{"formula": "K4IrS4", "sg": "C2/m", "xc": "MACE-MPA-0 (machine-learned potential)", "remark": "not the ground state", "volume per atom [Å3/atom]": 29.7}
{"formula": "Fe3Mo", "sg": "Pm-3n", "case": "on the lattice of CrFe3", "xc": "PET-OMat-S (machine-learned potential)", "v_L (polycrystal) [km/s]": 6.147, "polycrystalline shear wave velocity [km/s]": 3.068, "Debye temperature Θ_D from the average sound velocity [K]": 451.2}
{"formula": "C11H24Cl6Tl2Te2", "sg": "P-1", "xc": "DD-RSH-CAM", "calculated minimum direct energy gap [eV]": 5.011}
{"formula": "HfSnO4", "sg": "C2/m", "xc": "DFT (PBEsol)", "formation energy per atom [eV/atom]": -2.62}
{"formula": "α-bismuth ferrite", "case": "+4.5% shear strain between [1-100] and [0001]", "xc": "DFT (PBEsol)", "directional harmonic mean hole mass ⟨1/m_h*⟩⁻¹ [m₀]": 2.814, "max. atomic spin moment m_s [μB]": 3.605, "elastic strain energy [meV per atom]": 2.742, "shearing stress [GPa]": 1.557, "experimental value": "unstrained BiFeO3 (rhombohedrally distorted perovskite, R3c): ordered moment 4.11 μB (single crystal, for Fe)"}
{"formula": "LaFeIrSi2", "sg": "I-4m2", "xc": "r2SCAN meta-GGA", "formation energy per atom [eV/atom]": -0.81}
{"formula": "TaCoNiGa", "sg": "F-43m", "case": "on the lattice of TaCoNiAl", "xc": "r2SCAN meta-GGA", "electronic DOS in a window of about ±0.2 eV centered on the Fermi energy [states/eV per atom]": 0.655, "mean magnitude of the group velocity on the Fermi surface [10⁵ m/s]": 2.947, "spin polarization near E_F [%]": -62.96, "second-order elastic constant C11 [GPa]": 199.2, "second-order elastic constant C12 [GPa]": 215.6, "second-order elastic constant C44 [GPa]": 124.1}
{"formula": "B2 WMo", "sg": "Pm-3m", "case": "+2% biaxial strain in the (001) plane", "xc": "DFT (PBEsol)", "volume per atom [Å3/atom]": 15.9}